Calculated properties

Ag3VSe4 in I-43m; DFT (r2SCAN); calculated E_g (direct): 0.180 eV
zinc blende GaAs, +1.5% biaxial strain in the (001) plane; hybrid DFT (HSE06); calculated E_g (direct): 1.155 eV; vs experimental value: unstrained GaAs (F-43m): band gap 1.43 eV (bulk)
LiNbO2 in P63/mmc; GW (G₀W₀@PBE); calculated E_g (direct): 2.443 eV
2H-CuGaO2; WC; calculated E_g (direct): 1.674 eV; vs experimental value: CuGaO2 (Pna21): band gap 1.47 eV (powder, diffuse reflectance absorption edge)
α-GeTe in R3m; PBE0@PBE; calculated E_g (direct): 1.211 eV
BN in F-43m, at 4 GPa; non-SCC DFTB (tight binding); calculated E_g (direct): 9.078 eV; vs experimental value: BN (hexagonal (layered), P63/mmc): smallest direct gap 6.42 eV (film, 300 K, photocurrent excitation spectroscopy)
zinc blende InP in F-43m, at 1 GPa; DFT (r2SCAN); calculated E_g (direct): 1.121 eV; vs experimental value: InP (cubic (-43m), F-43m) at ambient pressure: band gap 1.35 eV
Li3As in P63/mmc, +2% uniaxial strain along [0001]; PBEsol+D3(BJ); calculated E_g (direct): 1.896 eV
NaPCO in R3m; DFT (PBEsol); calculated E_g (direct): 3.216 eV
ilmenite-type MgGeO3 in R-3, at 4 GPa; HSE06@PBE; calculated E_g (direct): 6.040 eV; vs experimental value: MgGeO3 (Pbca) at ambient pressure: optical gap 5.68 eV (polycrystal, 295 K, diffuse reflectance)
cristobalite-type BAsO4 in I-4, at 6 GPa; DFT (PBE); calculated E_g (direct): 4.766 eV
RbS3Cl in R3m; WC; calculated E_g (direct): 1.647 eV